Simulation summary

With r2SCAN, we obtain for D022 Ni$_{3}$V a volume of 11 Å³ per atom. Measurements on it find a volume of 11.14 Å³/atom (diffraction).